HSE06+D3(BJ) gives triclinic C4H8N10O8 in P-1 ((010)-plane biaxial strain: +1.6%) a calculated smallest direct gap of 3.812 eV. DD-PBE0 predicts that tetragonal Bi2OS2 in P4/nmm ((001)-plane biaxial strain: -1.5%) has a calculated smallest direct gap of 1.201 eV. As measured, unstrained Bi2OS2 (tetragonal layered, CeOBiS2 type, P4/nmm) has a band gap of 0.99 eV (powder, diffuse reflectance). evGW@r2SCAN predicts that tetragonal K3In2Br5 in I4/mmm ((100)-plane biaxial strain: -1.2%) has a calculated smallest direct gap of 3.481 eV. r2SCANh gives monoclinic C6H18F2N2Pd in C2/m a calculated smallest direct gap of 3.699 eV. HSE06 gives cubic NaRa2ReO6 in Fm-3m a calculated smallest direct gap of 3.267 eV. GW (G0W0 from HSE06) predicts that triclinic C14H12N2S4 in P-1 (under 2 GPa) has a calculated smallest direct gap of 2.582 eV. HSE06+D3(BJ) gives triclinic C8H26Al2N4 in P-1 (under 4.5 GPa) a calculated smallest direct gap of 5.287 eV and a hole mass (harmonic mean over directions) of 2.767 m_e. B1WC gives hexagonal Ba3As2Sb in P-62m a calculated smallest direct gap of 1.217 eV. HSE06 predicts that orthorhombic BeCd4Se3Te2 in Imm2 has a calculated smallest direct gap of 1.397 eV. rev-vdW-DF2 predicts that monoclinic NbOBrI2 in C2/m (under 2 GPa) has a calculated smallest direct gap of 0.794 eV. HSE06 gives Ga4AlAsP4 in Imm2 a calculated smallest direct gap of 2.168 eV. evGW0@r2SCAN gives monoclinic GaAl4BP6 in Cm (+3% uniaxial strain parallel to [010]) a calculated smallest direct gap of 1.947 eV. WC gives tetragonal Y5AgSe8 in I-4 (shear strain of +2.25% between the [001] and [100] directions) a calculated smallest direct gap of 1.722 eV. HSE06+D3(BJ) predicts that monoclinic C2H5N3O3 in Cc (under 4 GPa) has a calculated smallest direct gap of 4.582 eV. HSE12s predicts that monoclinic Cs2RbKCd4P4 in C2/m has a calculated smallest direct gap of 0.988 eV. HSE06 gives tetragonal Ag3Zn2F7 in I4/mmm (under 16 GPa) a calculated smallest direct gap of 3.604 eV. revPBE0 gives NaLiMgZrSe4 in P2/m a calculated smallest direct gap of 2.083 eV. HSE06 predicts that orthorhombic InGa3PSb3 in Amm2 ((100)-plane biaxial strain: +1.5%) has a calculated smallest direct gap of 0.404 eV and a median energy of the optical transitions of 3.700 eV. r2SCANh predicts that monoclinic C6H14N8NiO2 in P2_1/c (under 8 GPa) has a calculated smallest direct gap of 2.317 eV. AM05 predicts that Li2CAs2 in I4/mmm has a calculated smallest direct gap of 0.737 eV. HSE06 predicts that orthorhombic BaSr3O3 in Imm2 ((001)-plane biaxial strain: -1%) has a calculated smallest direct gap of 0.693 eV. HSE06 predicts that rhombohedral Mg2Hg2Se3Te in R3m has a calculated smallest direct gap of 0.391 eV. HSE06 predicts that trigonal SnBi4S7 in P-3m1 has a calculated smallest direct gap of 1.138 eV. PBE0 gives Hf2ZrTiO8 in P-42m a calculated smallest direct gap of 5.847 eV.